HSE06@PBE gives monoclinic ZrO2 in C2/m a computed maximum gap around the Fermi energy of 6.281 eV and a computed energy of the lowest unoccupied state relative to the highest occupied state of 6.281 eV. As measured, ZrO2 (P21/c) has a band gap of 5.5 eV.